First-principles data

Within PBE, CHfPbSn (P3m1) is found to have an E<sub>form</sub> of 0.74 eV per atom.

A 2D sheet of Se<sub>2</sub>Sn (both in-plane lattice constants changed by -1.2%) was studied in SevenNet-0+D3(BJ) (machine-learned potential), where its strain energy equals 2.287 meV per atom and its mean in-plane stress (σ<sub>xx</sub> + σ<sub>yy</sub>)/2 (negative in compression) equals -0.746 N/m.

CGeSn<sub>2</sub> (R3m) (-1.5% (10-10) biaxial strain) was studied in LDA, where its average volume per atom equals 21.4 A^3/atom.

BEu<sub>6</sub>Mg<sub>23</sub> (Fm-3m) was studied in PBE+U, where its net magnetic moment μ equals 1.50 μB per atom.

Within PBEsol, TlAlTe2 (I4/mcm) is found to have a lowest zone-centre optic mode frequency (negative when imaginary) of 22.79 cm^-1.

Within PBEsol, Ba3ZrTi2O9 (Pmm2) (+2% uniaxial strain along [001], other dimensions held) is found to have a strain energy of 2.604 meV per atom and a uniaxial stress (tension positive) of 3.346 GPa.

Al<sub>2</sub>GeO<sub>6</sub>Zn (I4/m) was studied in MACE-MPA-0 (machine-learned potential), where its E<sub>form</sub> equals -1.68 eV per atom.

Cd<sub>3</sub>F<sub>8</sub>Sr (Pm-3m) (P = 8 GPa) was studied in PBEsol, where its ε<sub>s</sub> equals 6.7.

ordered Sn<sub>0.5</sub>Si<sub>0.5</sub>C (R3m) was studied in PBE, where its crystallographic density D<sub>x</sub> equals 5.108 g/cm³, its average distance from each atom to its closest neighbor equals 1.826 angstrom, its lattice parameter along the a axis equals 3.332 angstrom, its lattice parameter c equals 17.32 angstrom and its mean distance between the tin site and the 3 closest atoms equals 2.146 angstrom.

WRh3 (P63/mmc) (-1% biaxial strain in the (0001) plane) was studied in PBE, where its average volume per atom equals 14.2 A^3/atom. As measured, unstrained WRh3 (P63/mmc) has a volume of 14.00 Å³/atom (diffraction).

Within revPBE, CdO<sub>6</sub>Se<sub>2</sub>Tl<sub>2</sub> (R-3m) is found to have a computed lowest direct bandgap of 3.212 eV.

HfO<sub>4</sub>PbPt (I4mm) (with the lattice vectors of PbPdHfO<sub>4</sub>) was studied in PBE, where its computed E<sub>g</sub> equals 0.48 eV.